Simulation summary

crystal	space group	case	method	remark	result	observed
K4SnTe4	P-43m	-	r2SCAN0	-	computed largest energy gap near the Fermi level 2.423 eV; computed HOMO-LUMO gap 2.423 eV	-
InAl4Sb5	Cm	-	revPBE	-	computed largest energy gap near the Fermi level 0.706 eV; computed HOMO-LUMO gap 0.706 eV	-
Cd2SeTe	P3m1	Cl at the Se position (Cl_Se), 1 in every 9 substituted	r2SCAN	-	computed largest energy gap near the Fermi level 0.631 eV; computed HOMO-LUMO gap 0.000 eV	-
SnSi7	P-43m	neutral Sn-on-Si antisite (next to 4 Si), 32-atom cell	r2SCAN	-	computed largest energy gap near the Fermi level 0.370 eV; computed HOMO-LUMO gap 0.370 eV	-
Ga3AlP2As2	P1	-	HSE06	-	computed largest energy gap near the Fermi level 2.063 eV; computed HOMO-LUMO gap 2.063 eV	-
niobium(IV) chloride	C2/m	-	HSE06@PBE	-	computed largest energy gap near the Fermi level 1.885 eV; computed HOMO-LUMO gap 1.885 eV	-
MgZnCl4	P-4m2	-	r2SCAN	-	computed largest energy gap near the Fermi level 4.830 eV; computed HOMO-LUMO gap 4.830 eV	-
Li2CuVS4	P-42m	Mo at the vanadium position (Mo_V), 1 in every 4 substituted	r2SCAN	-	computed largest energy gap near the Fermi level 1.170 eV; computed HOMO-LUMO gap 0.278 eV	-
3R-gallium monoselenide	-	neutral vacant Se site (Va_Se) (site 2 of 2), 52-site supercell	PBE0	-	computed largest energy gap near the Fermi level 1.690 eV; computed HOMO-LUMO gap 1.690 eV	undoped GaSe (R3m): band gap 2.0 eV
Cd2Sn2AsP3	C2	-	HSE06@PBE	-	computed largest energy gap near the Fermi level 0.795 eV; computed HOMO-LUMO gap 0.795 eV	-
LaYH6O6	P-6	neutral Li interstitial (Li_i), 28-site supercell	HSE06	-	computed largest energy gap near the Fermi level 3.843 eV; computed HOMO-LUMO gap 1.074 eV; total spin magnetic moment of the cell 1 μ_B; largest on-site spin moment 0.052 μ_B	-
paraelectric caesium dihydrogen phosphate	-	neutral vacant H site (Va_H) (1-fold site), 32-site supercell	PBE0@PBE	-	computed largest energy gap near the Fermi level 4.937 eV; computed HOMO-LUMO gap 2.956 eV; total spin magnetic moment of the cell 1 μ_B; largest on-site spin moment 0.339 μ_B	-
magnesium thioindate	I41/amd	Se at the S position (Se_S), 1 in every 16 substituted	LDA	-	computed largest energy gap near the Fermi level 1.464 eV; computed HOMO-LUMO gap 1.464 eV	-
Ge3Si3N8	P-6	Sb at the Ge position (Sb_Ge), 1 in every 6 substituted	LAK	-	computed largest energy gap near the Fermi level 2.600 eV; computed HOMO-LUMO gap 0.000 eV	-
AlSnN2H	P-6m2	neutral H vacancy, 30-atom cell	PBEsol	doubtful: the moment doesn't fit the electron count, so bands are partly filled on this k-mesh	computed largest energy gap near the Fermi level 0.453 eV; computed HOMO-LUMO gap 0.000 eV	-
Ge2Si	Pm	-	MS2	-	computed largest energy gap near the Fermi level 0.752 eV; computed HOMO-LUMO gap 0.752 eV	-
WMoSSe3	P3m1	Cl at the Se position (Cl_Se) (site 2 of 3), 1 in every 12 substituted	HSE06	-	computed largest energy gap near the Fermi level 0.671 eV; computed HOMO-LUMO gap 0.000 eV; total spin magnetic moment of the cell 1 μ_B; largest on-site spin moment 0.247 μ_B	-
B1 lead monotelluride	-	-	SCAN	-	computed largest energy gap near the Fermi level 0.957 eV; computed HOMO-LUMO gap 0.957 eV	band gap 0.19 eV (rock salt, 4 K, earlier experiment)
Al2PSb	R3m	-	LAK	-	computed largest energy gap near the Fermi level 1.040 eV; computed HOMO-LUMO gap 1.040 eV	-
In3GaAs4	Amm2	neutral vacant As site (Va_As) (next to 1 Ga and 3 In), 32-site supercell	r2SCAN+D3(BJ)-ATM	-	computed largest energy gap near the Fermi level 0.436 eV; computed HOMO-LUMO gap 0.000 eV	undoped In0.75Ga0.25As (alloy, F-43m): band gap 0.57 eV (12 K, band-to-band photoluminescence peak)
MgZnSe2	P3m1	neutral Zn-on-Mg antisite (Zn_Mg) (site 2 of 3), 36-site supercell	PBEsol	-	computed largest energy gap near the Fermi level 1.518 eV; computed HOMO-LUMO gap 1.518 eV	-
Na3Ag3O2I2	P-4m2	-	HSE06	-	computed largest energy gap near the Fermi level 1.750 eV; computed HOMO-LUMO gap 1.750 eV	-
aluminium nitride	F-43m	C at the N position (C_N), 1 in every 27 substituted	AM05	-	computed largest energy gap near the Fermi level 2.382 eV; computed HOMO-LUMO gap 0.000 eV	undoped AlN (zinc blende, F-43m): band gap 5.34 eV (indirect)
Mg5ZnO6	P2/m	-	HSE06@PBE	-	computed largest energy gap near the Fermi level 5.258 eV; computed HOMO-LUMO gap 5.258 eV	-